First-principles data

| Compound | Space group | System | Functional | Remark | Result | observed |
|---|---|---|---|---|---|---|
| Sb6S4Se2Te3 | Cm | - | r2SCAN+D3(BJ) | - | calculated minimum vertical band gap 0.512 eV | - |
| Li2SrAsH | Cmcm | (100) surface, 8.4 Å film | HSE | - | calculated minimum vertical band gap 2.069 eV | - |
| Y2S3 | Pnma | (010)-oriented surface, t_film = 7.7 Å | r²SCAN | - | calculated minimum vertical band gap 2.429 eV | bulk Y2S3 (monoclinic, P21/m): band gap 2.58 eV |
| IrSbTe | P2_13 | (001)-oriented surface, t_film = 6.4 Å | N12-SX | - | calculated minimum vertical band gap 0.784 eV | - |
| SnCa2Te3 | P-3m1 | (11-20)-oriented surface, t_film = 6.7 Å | HSE | - | calculated minimum vertical band gap 0.594 eV | - |
| NaO | Immm | (100)-oriented surface, t_film = 12.5 Å | HSE | - | calculated minimum vertical band gap 2.998 eV | - |
| Ag2MgSiTe4 | I-42m | (100)-oriented surface, t_film = 15.7 Å | HSE | - | calculated minimum vertical band gap 1.190 eV | - |
| ZnHgTe2 | Pna2_1 | - | HSEsol | - | calculated minimum vertical band gap 0.896 eV | - |
| Pb2O3 | Pnma | (001) surface, 8.8 Å film | HSE | - | calculated minimum vertical band gap 1.876 eV | - |
| Bi2Se2Te | R3m | - | HSE06+D3 | - | calculated minimum vertical band gap 0.826 eV; harmonic mean of the directional hole effective masses 0.320 m_0 | Bi2Se2Te (alloy, R-3m): band gap 0.25 eV (ARPES at 10-80 K) |
| Ba2MgBi2 | Cmc21 | (110) surface, 9.6 Å film | HSE | - | calculated minimum vertical band gap 0.962 eV | - |
| Cs2SiH6 | P-3m1 | (11-20)-oriented surface, t_film = 11.5 Å | PBEsol+D3 | - | calculated minimum vertical band gap 1.949 eV | - |
| NbVO5 | P21/m | (010) surface, 3.7 Å film | r²SCAN | - | calculated minimum vertical band gap 2.487 eV | - |
| K2HOBr | P2_1/m | - | HSE | - | calculated minimum vertical band gap 5.095 eV | - |
| NiRb2Br4Cl2 | I4/mmm | (101)-oriented surface, t_film = 17.3 Å | HSE | - | calculated minimum vertical band gap 1.172 eV | - |
| V2AuS4 | Imm2 | (110) surface, 12.3 Å film | r2SCAN+SOC | doubtful: the gap is so narrow that the bands may be crossed or inverted | calculated minimum vertical band gap 0.264 eV | - |
| Zn3CdSe3Te | P3m1 | - | HSE | - | calculated minimum vertical band gap 0.721 eV; harmonic mean of the directional hole effective masses 0.324 m_0 | - |
| Sn2Pb2S3Se | P4mm | (110)-oriented surface, t_film = 14.7 Å | HSE | - | calculated minimum vertical band gap 0.882 eV | - |
| Ti2Sr2AsSbOF2 | I4mm | (100)-oriented surface, t_film = 8.1 Å | HSE | - | calculated minimum vertical band gap 0.496 eV | - |
| GeSbTe3 | R-3 | two-dimensional (2D) nanosheet, 2L | r2SCAN+D3(BJ)-ATM | - | calculated minimum vertical band gap 0.957 eV | - |
| Sn2CaK2S4 | C2/m | (010)-oriented surface, t_film = 8.1 Å | r²SCAN | - | calculated minimum vertical band gap 1.549 eV | - |
| MgRa2F6 | I4/mmm | (100)-oriented surface, t_film = 4.1 Å | HSE12 | - | calculated minimum vertical band gap 8.466 eV | - |
| Ag3AsS4 | Pmn2_1 | (100)-oriented surface, t_film = 3.9 Å | HISS | - | calculated minimum vertical band gap 3.229 eV | - |
| SnPb4Te5 | I4/mmm | - | HSE | - | calculated minimum vertical band gap 0.869 eV | Pb0.8Sn0.2Te (alloy, Fm-3m): band gap 0.21 eV (300 K, p-type, near-surface region, from extrapolation of capacitance curve, electrolyte capacitance-voltage) |